Simulation summary

Within DFT-r2SCAN, the (311) surface of Fe6Ga2B (Fm-3m) is found to have an E_vac − EF of 4.52 eV. Experimentally, Ca5(BO3)3F (Cm) has a volume of 12.59 Å³/atom (diffraction). Ca5(BO3)3F (Cm) was studied in r2SCAN+rVV10, where its V/N equals 12.4 Å3/atom. LiCaGaN2 (P21/c) was studied in r2SCANh, where its ε_inf equals 5.16, its frequency of the lowest Γ-point optical mode equals 124 cm-1 and its max. Gamma-point phonon frequency (incl. LO/TO splitting) equals 701 cm-1. the Ni2Ge (10-12) surface (P63/mmc) (spin-paired calculation) was studied in DFT-r2SCAN, where its E_vac − EF equals 4.83 eV. Bi3Al5O12 (Ia-3d) was studied in r2SCAN, Reuss's bound at 300 K, where its BR (300 K, r2SCAN) equals 166.1 GPa. Within DFT-HSE06, Zn3WN4 (Pmn21) is found to have a phonon thermal conductivity in the direction of highest conductivity at room temperature from HSE06 Boltzmann transport calculations of 40.81 W/m·K. the clinopyroxene MgGeO3 (130) surface (C2/c) was studied in DFT-r2SCAN, where its γ_surf equals 1.13 J/m². Within HSE06+D3, TlPt2S3 (P-3m1) (temperature: 300) is found to have a κL along c at room temperature (HSE06, phonon BTE) of 0.98 W/m·K. Within DFT-r2SCAN, the ScHf3N2 (10-12) surface (P-3m1) is found to have a γ_surf of 2.11 J/m². ScCu2Al (Fm-3m) (start: PBEsol) was studied in G₀W₀@PBEsol, where its PBEsol+G0W0 quasiparticle lifetime of electrons 2 eV above the Fermi level equals 10.1 fs, its hot-electron inelastic scattering length at 2 eV by G0W0 starting from PBEsol equals 3.14 nm, its quasihole lifetime at 2 eV from one-shot GW on top of PBEsol equals 5.9 fs, its hot-hole inelastic scattering length at 2 eV by G0W0 starting from PBEsol equals 2.9 nm and its hot-electron inelastic scattering length at 5 eV by G0W0 starting from PBEsol equals 0.8 nm. Within DFT-r2SCAN, the Zn4O3S (102) surface (I-42m) is found to have a γ_surf of 0.79 J/m². Cu2MgSiTeS3 (Cm) was studied in DFT-r2SCAN, where its formation energy equals -0.69 eV/atom. Within DFT-r2SCAN, the LiCa3Ni (101) surface (P21/m) (spin-paired calculation) is found to have an E_vac − EF of 2.86 eV. Within DFT-HSE06, CuIn2AsTe2 (I-4m2) is found to have a HSE06 minimum same-k energy spacing from the lowest conduction band to the next near the conduction band minimum (up to 5 eV) of 1.36 eV. Within DFT-r2SCAN, Ca3AlN3 (P21/c) is found to have a κL along the highest-κ direction at room temperature (r2SCAN, BTE) of 3.51 W/m·K. Within r2SCAN+U, W17O47 (P2/m) (remark: the magnetic order is undecided) is found to have a net magnetization of 0.03 μB per atom. Within DFT-r2SCAN, Tl7Pb5 (Pmm2) is found to have a net magnetization of 0.00 μB per atom. the Pr2TiO5 (210) surface (Pnma) was studied in DFT-r2SCAN (remark: 4f levels left out), where its ionization potential (IP) equals 6.23 eV. Within r2SCAN's bands fitted to HSE06's (with spin-orbit coupling), Rb2Te3 (Pnma) is found to have an E_CBM − E_VBM of the bands used (HSE06+SOC) of 1.35 eV. LaCu4GeP2 (P4/nmm) was studied in DFT-r2SCAN, where its intermediate principal plasma energy normalized to the largest equals 1, its integrated solar absorptance A_sol of an optically flat surface equals 45 %, its light transmittance τv of a layer of thickness 10 nm under daylight illumination equals 24 %, its −Re(ε)/Im(ε) at a wavelength of 633 nm equals 0.00, its R(633 nm) equals 46 % and its reflectivity difference ΔR between polarisations at λ = 633 nm equals 11 points. NiAs-type ScTe (P63/mmc) was studied in DFT-r2SCAN, where its bulk modulus K equals 67 GPa. Within r2SCAN+rVV10, the (101) surface of Al2TeS2 (I41md) (remark: may be polar) is found to have a γ_surf of 0.87 J/m². Within r2SCAN+U, SrCuZnF7 (P21/c) is found to have a bulk modulus K of 66 GPa. In4As3Se (I-42m) was studied in DFT-r2SCAN, where its electrical resistivity due to phonon scattering at room temperature in the direction of highest conductivity (r²SCAN plus any spin-orbit coupling correction) equals 33.75 uOhm cm.